Compound, Space group, Case, Theory, Result, experiment
CF5NS2, P-1, at a pressure of 1.5 GPa, r²SCAN+D3(BJ), calculated smallest direct gap 3.515 eV, -
chalcopyrite CdSnP2, I-42d, +3% biaxial strain in the (001) plane, HSE, "calculated smallest direct gap 0.954 eV; energy relative to the unstrained cell 11.25 meV/atom; mean in-plane stress, positive in tension 2.374 GPa", "CdSnP2 (chalcopyrite, I-42d): band gap = 1.16 eV (300 K, direct, undoped)"
ε-molybdenum trioxide, -, -3% [100] uniaxial strain, M08-SO, calculated smallest direct gap 6.660 eV, "MoO3 (orthorhombic alpha-MoO3, Pnma): smallest direct gap = 3.2 eV (nanostructure, diffuse reflectance spectroscopy)"
Be3MgGe4P8, C2, (001) plane strained biaxially by -1.5%, HSE12, calculated smallest direct gap 1.853 eV, -
CuAu-ordered CuInS2, P-4m2, -1.6% biaxial strain in the (001) plane, r²SCAN, calculated smallest direct gap 0.388 eV, unstrained CuInS2 (I-42d): band gap = 1.5 eV (optical absorption and thermoreflectance)
Zr3Ba4Se10, I4/mmm, -, GW (G₀W₀@r²SCAN), calculated smallest direct gap 1.067 eV, -
C38H22, P21/c, at a pressure of 2 GPa, HSE06+D3, calculated smallest direct gap 1.963 eV; hole mass (harmonic mean over directions) 2.597 m_e, -
CI2Se4, Pna21, same cell size and shape as CBr2Se4, HSE06+D3, calculated smallest direct gap 2.346 eV, -